Simulation summary

Formula; Symmetry; Theory; Remark; Result; lab value
C₁₇H₅₀Br; #1; r2SCAN+rVV10; the magnetic order is undecided; "maximum on-site magnetic moment 0.24 μB; J_s 0.01 T; Fermi-level spin polarization magnitude 72 %"; -
Ti₂GaO; #194; DFT-r2SCAN; the magnetic order is undecided; "maximum on-site magnetic moment 0.19 μB; J_s 0.00 T; Fermi-level spin polarization magnitude 0.00 %; energy change from FM to the most stable non-FM ordering -1 meV per magnetic atom"; -
CuMoO₄-III; -; r2SCAN+U; -; "maximum on-site magnetic moment 0.72 μB; J_s 0.00 T; energy change from FM to the most stable non-FM ordering -12 meV per magnetic atom"; -
TiVO3; R32; r2SCAN+U; -; "maximum on-site magnetic moment 1.92 μB; J_s 0.00 T; energy change from FM to the most stable non-FM ordering -64 meV per magnetic atom"; -
Sr₂LaZnTe₂; #164; DFT-r2SCAN; -; "maximum on-site magnetic moment 0.17 μB; J_s 0.00 T; Fermi-level spin polarization magnitude 0.00 %; energy change from FM to the most stable non-FM ordering -21 meV per magnetic atom"; -
Mg₆ZnVO₈; #123; r2SCAN+U; -; "maximum on-site magnetic moment 2.21 μB; J_s 0.00 T; energy change from FM to the most stable non-FM ordering -60 meV per magnetic atom"; -
TiGeVO₆; #113; r2SCAN+U; -; "maximum on-site magnetic moment 0.82 μB; J_s 0.00 T; energy change from FM to the most stable non-FM ordering -15 meV per magnetic atom"; -
AlIrO₄; #109; DFT-r2SCAN; the magnetic order is undecided; "maximum on-site magnetic moment 0.30 μB; J_s 0.00 T; Fermi-level spin polarization magnitude 0.00 %; energy change from FM to the most stable non-FM ordering -4 meV per magnetic atom"; -
2H-VTe₂; -; r2SCAN+D4; -; "maximum on-site magnetic moment 1.23 μB; J_s 0.00 T; energy change from FM to the most stable non-FM ordering -4 meV per magnetic atom"; -
GdCuO₃; #57; DFT-r2SCAN; -; "maximum on-site magnetic moment 6.86 μB; J_s 0.00 T; energy change from FM to the most stable non-FM ordering -2 meV per magnetic atom"; -
NiIr3; Pm-3m; DFT-r2SCAN; -; "maximum on-site magnetic moment 0.94 μB; J_s 0.51 T; Fermi-level spin polarization magnitude 10 %; energy change from FM to the most stable non-FM ordering 27 meV per magnetic atom"; -
orthorhombic LiO₂; -; DFT-HSE06; -; "maximum on-site magnetic moment 0.29 μB; J_s 0.00 T; energy change from FM to the most stable non-FM ordering -26 meV per magnetic atom"; -
Cs₅V₂Se₆; #12; DFT-PBEsol; the magnetic order is undecided; "maximum on-site magnetic moment 0.43 μB; J_s 0.02 T; energy change from FM to the most stable non-FM ordering 0.0 meV per magnetic atom"; -
ErGa; #63; r2SCAN+rVV10; 4f moments left out; "maximum on-site magnetic moment 0.08 μB; J_s 0.06 T; Fermi-level spin polarization magnitude 35 %; energy change from FM to the most stable non-FM ordering 7 meV per magnetic atom"; ordered moment 8.7 μB (for Er, 3 K, high-resolution neutron powder diffraction)
Cs₄FeRuO₆; #38; r2SCAN+U; the magnetic order is undecided; "maximum on-site magnetic moment 3.71 μB; J_s 0.19 T; Fermi-level spin polarization magnitude 100 %; energy change from FM to the most stable non-FM ordering -13 meV per magnetic atom"; -
cubic Laves phase YFe₂; -; DFT-r2SCAN; -; "maximum on-site magnetic moment 2.58 μB; J_s 0.86 T; Fermi-level spin polarization magnitude 75 %; energy change from FM to the most stable non-FM ordering 81 meV per magnetic atom"; ordered moment 1.77 μB (cubic, for Fe, from net magnetization and neutron Y moment), saturation moment per atom 0.9333 μB